Computed values

We ran DFT-PBEsol on a two-dimensional crystal of GeSe (remark: without LO-TO splitting) and found that its top zone-centre optical mode is 239 cm⁻¹.
When ordered Si0.5Ge0.5 [No. 186] (in the SiSn lattice) is calculated with DFT-PBE, the mean nearest-neighbour (NN) spacing is 2.622 Å and the average nearest-neighbor distance at the 4-coordinate Ge site is 2.628 Å.
When ordered Hf0.75Ti0.25N [No. 25] (uniaxially strained by -0.75% along [001]) is calculated with DFT (r2SCAN) (remark: doubtful), the electronic density of states near the Fermi level (within about 0.2 eV) is 0.280 states/eV per atom.
When ordered HgS0.8Se0.2 [No. 160] is calculated with MACE-MPA-0 (machine-learned potential), the stiffness matrix element C44 is 12.05 GPa, the Poisson's ratio from the Hill-averaged bulk and shear moduli is 0.360, the isotropic aggregate VP is 3.007 km s⁻¹, the aggregate shear-wave velocity VS is 1.407 km s⁻¹ and the elastic Debye temperature θD is 155.6 K.
When NbBiPb2O6 [No. 25] (at p = 2 GPa) is calculated with DFT-PBEsol, the effective mass of electrons is 0.50 m_0.
We ran GFN1-xTB (tight binding) on ordered AlP0.8As0.2 [No. 44] and found that its cell volume per atom is 21.5 Å³ per atom.
We ran DFT-PBEsol on In3AlSb4 [Pmm2] (+1.5% biaxial strain in the (100) plane) and found that its longest In bond length in the first coordination shell is 2.845 Å and its (100) out-of-plane strain is -0.971 %.
When InYF6 [No. 123] (+1.5% biaxial strain parallel to (110), zero out-of-plane strain) is calculated with PET-MAD-S 1.6 (machine-learned potential), the strain energy Es is 5.083 meV per atom and the direction-averaged in-plane stress σip (positive for tension) is 2.735 GPa.
We ran revPBE on a two-dimensional crystal of MoTaS2Se2 and found that its electronic density of states near the Fermi level (within about 0.2 eV) is 0.486 states/eV per atom.
When LiCsO [No. 194] is calculated with MACE-MPA-0 (machine-learned potential) (remark: without LO-TO splitting), the top zone-centre optical mode is 465 cm⁻¹.
We ran DFT-PBE on Ca4AsBiO [No. 107] and found that its cell volume per atom is 25.3 Å³ per atom.
When Al2Ga4P3Sb3 [No. 115] (ordered P-4m2 structure with 22% unlike-atom pairs) is calculated with DFT-PBE, the total energy minus that of the P-4m2 configuration in which 44% of pairs are unlike is -1.265 meV per atom.
We ran GFN1-xTB (tight binding) on InGa3O6 [R3] (+3% biaxial strain in the (0001) plane) and found that its strain energy Es is 15.42 meV per atom and its direction-averaged in-plane stress σip (positive for tension) is 7.147 GPa.
When Ba3ZrHf2O9 [P4/mmm] is calculated with MACE-MPA-0 (machine-learned potential), the bulk elastic modulus is 156 GPa.
We ran DFT (r2SCAN) on CuAl [No. 221] (at p = 6 GPa) and found that its cell volume per atom is 12.4 Å³ per atom. Experiment gives CuAl (C2/m) at ambient pressure a volume of 14.03 Å³/atom (diffraction).
When ordered Sn0.5Ge0.5N [No. 166] is calculated with DFT-PBE, the calculated density is 7.161 g/cm3, the mean nearest-neighbour (NN) spacing is 2.231 Å, the unit cell dimension a is 3.116 Å, the length of lattice vector c is 18.14 Å and the average nearest-neighbor distance at the 6-coordinate Sn site is 2.668 Å.